First-principles data

Formula & Symmetry & Method & Volume per atom [Å3/atom] & measured \\
\hline
monoclinic VTi$_{5}$C$_{4}$ & #12 & r²SCAN & 12 & - \\
monoclinic Be$_{11}$Zn$_{2}$S$_{12}$ & #15 & r²SCAN & 15 & - \\
orthorhombic Ga$_{3}$NaN$_{3}$H & #36 & HSE & 12 & - \\
triclinic Bi$_{2}$O$_{5}$Te & #1 & r2SCAN+rVV10 & 16 & Bi2O5Te (Aem2): volume 16.48 Å³/atom (diffraction) \\
tetragonal silicon ditelluride (SiTe$_{2}$) & #122 & r2SCAN+rVV10 & 33 & - \\
hexagonal Cu$_{3}$PdMg$_{2}$ & #194 & r²SCAN & 15 & - \\
Zr4O5N2 & I4cm & r²SCAN & 12 & - \\
trigonal Sn$_{2}$PtS$_{6}$ & #162 & HSE06+D3 & 21 & - \\
MgAl10O16 & R3m & r²SCAN & 9 & - \\
Hf2N & P-3m1 & r²SCAN & 16 & - \\
Cu3Au-type Ni$_{3}$Mn & - & r²SCAN & 11 & volume 11.60 Å³/atom (diffraction) \\
hexagonal TaCrN$_{2}$ & #194 & GGA-PBEsol & 10 & - \\
rhombohedral Co$_{4}$FeMn$_{4}$Ti$_{3}$Ge$_{4}$ & #160 & r²SCAN & 12 & - \\
monoclinic Rh$_{2}$SiSe$_{3}$ & #6 & r2SCAN+rVV10 & 18 & - \\
K2Au3 & Immm & GGA-PBEsol & 26 & volume 27.04 Å³/atom (diffraction) \\
tetragonal HgNa$_{2}$GeS$_{4}$ & #121 & r²SCAN & 25 & - \\